First-principles data

Q: What does PBEsol+DMFT give for manganese vanadium iron silicide (MnVFeSi) (No. 25) (2/2 superlattice)?
A: The calculated band gap is 0.00 eV.

Q: What does TASK give for Cu2KNaSeTe (No. 156) (1/1 superlattice)?
A: The mean electron mass is 0.18 m_e.

Task: estimate the B1WC result for ClIO4PbSb2Sn (No. 38) (1/1 superlattice).
Answer: calculated band gap 2.63 eV

Q: What does mBEEF give for Pd4NiCu3 (P4/mmm)?
A: The density of states within about 0.4 eV of the Fermi level is 0.684 states/eV per atom, the spin polarisation near the Fermi level is -37.54 % and the largest spin moment on one atom is 1.125 μB.

Task: estimate the DFT (r2SCAN) result for Ag2Al2Cu2MnZn (No. 123) (2/2 superlattice).
Answer: density of states within about 0.4 eV of the Fermi level 0.309 states/eV per atom, spin polarisation near the Fermi level -20.17 % and largest spin moment on one atom 3.775 μB

Q: What does LAK give for the Ti-V-Mo-Fe compound Ti3V3MoFe (No. 148) (2/2 superlattice)?
A: The density of states within about 0.4 eV of the Fermi level is 1.091 states/eV per atom.

Task: estimate the optB86b-vdW result for the Sc-Ru-Li compound Sc2RuLi (No. 225).
Answer: density of states within about 0.4 eV of the Fermi level 0.650 states/eV per atom

Q: What does PET-OMat-S (machine-learned potential) give for MoCoNi2 (P4/mmm)?
A: The shear modulus (Hill average) is 94.01 GPa, the Young's modulus (Hill average) is 248.2 GPa, the elastic constant C11 is 326.2 GPa, the elastic constant C12 is 197.0 GPa, the elastic constant C13 is 178.0 GPa and the elastic constant C33 is 314.3 GPa.

Task: estimate the DFT (PBEsol) result for CCoIrMgRu (No. 25) (2/2 superlattice).
Answer: bulk modulus 243 GPa

Task: estimate the DFT (PBEsol) result for the Fe-Cd compound Fe3Cd (No. 223).
Answer: density 8.812 g/cm³, mean distance to the nearest neighbour 2.432 Å, lattice constant a 4.725 Å and mean distance from Cd to its 12 nearest neighbours 2.642 Å

Task: estimate the r2SCAN-L result for chromium molybdenum phosphide (CrMoP2) (No. 187) (4/4 superlattice).
Answer: density of states within about 0.4 eV of the Fermi level 0.562 states/eV per atom

Q: What does r2SCAN+rVV10 give for lead oxide (PbO) (No. 31) (remark: doubtful)?
A: The mean electron mass is 0.31 m_e.

Q: What does hybrid DFT (HSE06) give for cesium erbium sulfide (CsErS2) (No. 166)?
A: The net moment is 0.75 μB/atom.

Q: What does DFT (PBEsol) give for AlCo2FeGaHfIr2 (No. 6) (2/2 superlattice)?
A: The net moment is 0.70 μB/atom.

Task: estimate the PBEsol+DMFT result for CaGeNiPdSi (No. 129) (1/1 superlattice).
Answer: largest lasting moment of a d shell in the paramagnet 0.039 μB, largest instantaneous moment of a d shell 0.976 μB and mass enhancement of the quasiparticles 1.080

Q: What does r2SCAN+D4 give for AsMgPSi (No. 24) (1/1 superlattice)?
A: The energy of formation is -0.47 eV/atom.

Q: What does DFT (PBEsol) give for Fe2CoNi (Pmmm)?
A: The lattice constant a is 2.493 Å, the lattice constant c is 5.014 Å, the density is 8.802 g/cm³, the mean distance to the nearest neighbour is 2.472 Å and the mean distance from Ni to its 12 nearest neighbours is 2.485 Å.

Task: estimate the SevenNet-0 (machine-learned potential) result for strontium copper silicide (SrCu3Si) (No. 129).
Answer: energy of formation -0.25 eV/atom

Task: estimate the SevenNet-0 (machine-learned potential) result for Pb3SnTe4 (C2/m).
Answer: energy of formation -0.41 eV/atom

Q: What does DFT (r2SCAN) give for aluminum gallium nitride (AlGaN2) (No. 160) (2/2 superlattice)?
A: The shear modulus (Hill average) is 122.4 GPa, the Young's modulus (Hill average) is 306.2 GPa, the Poisson's ratio (Hill average) is 0.251, the Vickers hardness (empirical estimate) is 18.48 GPa, the longitudinal speed of sound in a polycrystal is 8.810 km/s and the transverse speed of sound in a polycrystal is 5.082 km/s.

Task: estimate the MACE-MPA-0 (machine-learned potential) result for Rh6CoNi (Pmma) (2 + 2 superlattice).
Answer: bulk modulus 253 GPa

Task: estimate the evGW0@PBEsol result for BeCd2SSe2 (No. 44).
Answer: calculated band gap 2.01 eV

Q: What does DFT (PBEsol) give for CsHTe (No. 11)?
A: The hole mass (harmonic mean over directions) is 0.663 m_e.

Q: What does DFT (PBEsol) give for tin antimonide (SnSb) (No. 51) (3/3 superlattice)?
A: The volume is 27.6 Å³/atom.
In the lab, SnSb (Fm-3m) shows a volume of 28.79 Å³/atom (diffraction).

Task: estimate the BEEF-vdW result for yttrium hafnium titanium oxide (Y6HfTiO2) (No. 123) (1/1 superlattice) (remark: doubtful: it includes the strain energy of another functional's geometry).
Answer: energy of formation -1.04 eV/atom

Task: estimate the hybrid DFT (HSE06) result for K2Rh2S3Se (No. 8) (remark: doubtful).
Answer: hole mass (harmonic mean over directions) 1.565 m_e

Q: What does hybrid DFT (HSE06) give for potassium gold arsenide (KAu2As) (No. 122) (remark: doubtful)?
A: The energy of formation is -0.35 eV/atom.

Q: What does rSCAN give for the Hf-Ir compound Hf2Ir3 (No. 139) (remark: doubtful: it includes the strain energy of another functional's geometry)?
A: The energy of formation is -0.81 eV/atom.

Task: estimate the HSE06+BSE result for a two-dimensional (2D) nanosheet of CaIMgSb.
Answer: binding energy of the lowest direct exciton 0.463 eV

Task: estimate the hybrid DFT (HSE06) result for SrLaRh (Cmcm).
Answer: density of states within about 0.4 eV of the Fermi level 0.613 states/eV per atom

Task: estimate the DFT (LDA) result for Co2MoNb2Ti2W (No. 99) (1/1 superlattice) (remark: doubtful: it includes the strain energy of another functional's geometry).
Answer: energy of formation -0.15 eV/atom

Task: estimate the LDA+SOC result for MnCrB4 (P6/mmm) (2 + 2 superlattice).
Answer: net moment 0.35 μB/atom